Calculated properties

monoclinic ScBN₂ (Cm, monoclinic) was studied in PBE, where its electron effective mass m* equals 1.04 m_0.
monoclinic HfAl₂BaO₆ (P2₁/m, monoclinic) was studied in PBE, where its electron effective mass m* equals 0.70 m_0.
Within revPBE, cubic TlO₄Cl (F-43m, cubic) (+2.25% biaxial strain in the (110) plane) (remark: doubtful) is found to have an electron effective mass m* of 0.84 m_0.
Within PBE+D3(BJ), monoclinic zinc pyroarsenate (C2/m, monoclinic) (+2.4% biaxial strain in the (010) plane) is found to have an electron effective mass m* of 0.26 m_0.
Within PBE, trigonal AlBaSiH (P3m1, trigonal) (+0.5% biaxial strain in the (0001) plane) is found to have an electron effective mass m* of 0.28 m_0.
Within GLLB-SC, monoclinic Ta₂ScYO₈ (P2, monoclinic) (remark: doubtful) is found to have an electron effective mass m* of 2.06 m_0.
Within revTPSS, trigonal ZnMg₂O₃ (P-3m1, trigonal) (+3% biaxial strain in the (0001) plane, other dimensions held) is found to have an electron effective mass m* of 0.27 m_0.
A two-dimensional crystal of B₂PN (+0.8% uniaxial strain along a shortest lattice vector) was studied in PBE (remark: doubtful: the differences between the cells may be largely numerical noise or rounding), where its electron effective mass m* equals 0.56 m_0.
Within SCAN, O3-NaCoO2 (R-3m) (at 15 GPa) (remark: doubtful) is found to have an electron effective mass m* of 1.23 m_0.
Within LDA, a two-dimensional crystal of Al₂SeS (+2% biaxial strain in its plane) is found to have an electron effective mass m* of 0.47 m_0.
Within PBE+D3(BJ), K4AgAuBi2 (C2/m) (+1% biaxial strain in the (100) plane, other dimensions held) is found to have an electron effective mass m* of 0.25 m_0.
Within vdW-DF2, tetragonal PbTiSr₂O₆ (I4/m, tetragonal) is found to have an electron effective mass m* of 0.38 m_0.
cubic strontium titanium trioxide (Pm-3m, cubic) was studied in PBE, where its electron effective mass m* equals 0.58 m_0. In the lab, it shows an electron mass of 1.8 mₑ (roughly, a density-of-states mass, at light doping, below 9 K, from the electronic specific heat, on Nb-doped single crystals).
rhombohedral Ga₃InO₆ (R3, rhombohedral) (+2.4% biaxial strain in the (0001) plane) was studied in PBEsol, where its electron effective mass m* equals 0.18 m_0.
Within optB88-vdW, a two-dimensional crystal of diantimony trisulfide (-1.5% biaxial strain in its plane) is found to have an electron effective mass m* of 0.21 m_0.
monoclinic Y₂GeSiO₇ (Cm, monoclinic) (+1.5% uniaxial strain along [001], other dimensions held) was studied in PBE, where its electron effective mass m* equals 0.49 m_0.
SnSi3O8 (C2/m) was studied in PBE, where its electron effective mass m* equals 0.35 m_0.
Within GFN1-xTB (tight binding), γ-copper monobromide is found to have an electron effective mass m* of 0.32 m_0. As measured, it has an electron mass of 0.28 m_e (from emission band temperature shift, exciton-electron collision emission).
defect chalcopyrite zinc gallium sulfide was studied in LDA, where its electron effective mass m* equals 0.21 m_0.
Ru2Ge3 (P-4c2) (+1.5% biaxial strain in the (001) plane) was studied in mBJ (remark: doubtful: the gap is so narrow that the bands may be inverted), where its electron effective mass m* equals 1.94 m_0.
Within r²SCAN, cubic tricesium antimonide (-3% uniaxial strain along [110], other dimensions held) is found to have an electron effective mass m* of 0.29 m_0.
rhombohedral AlGa₃InP₅ (R3m, rhombohedral) was studied in r²SCAN (remark: doubtful), where its electron effective mass m* equals 0.33 m_0.
trigonal Al₂GaIn₃N₆ (P3m1, trigonal) was studied in RPBE, where its electron effective mass m* equals 0.11 m_0.
Ga2AlSbAs2 (Cm) was studied in SCAN, where its electron effective mass m* equals 0.06 m_0.
Within PBE, CdMn2O4 (Fddd) is found to have an electron effective mass m* of 0.93 m_0.
Within LDA, a two-dimensional crystal of GeBiSbTe₄ is found to have an electron effective mass m* of 0.11 m_0.
HfS2 (P63mc) was studied in LDA, where its electron effective mass m* equals 0.59 m_0.
10H-zinc monosulfide (+1.5% biaxial strain in the (0001) plane) was studied in PBEsol, where its electron effective mass m* equals 0.17 m_0. When unstrained ZnS (phase not stated) is measured, the electron mass is 0.28 m_e (at Γ).
Within vdW-DF, monoclinic Ga₂PAs (Cm, monoclinic) is found to have an electron effective mass m* of 0.06 m_0.
Within SCAN, trigonal elemental selenium (P3₁21, trigonal) is found to have an electron effective mass m* of 0.12 m_0.
Within PBE, monoclinic titanium orthosilicate (C2, monoclinic) is found to have an electron effective mass m* of 2.25 m_0.
Within vdW-DF-cx, Ca3AsSb (Pmm2) (+2% biaxial strain in the (001) plane) is found to have an electron effective mass m* of 0.28 m_0.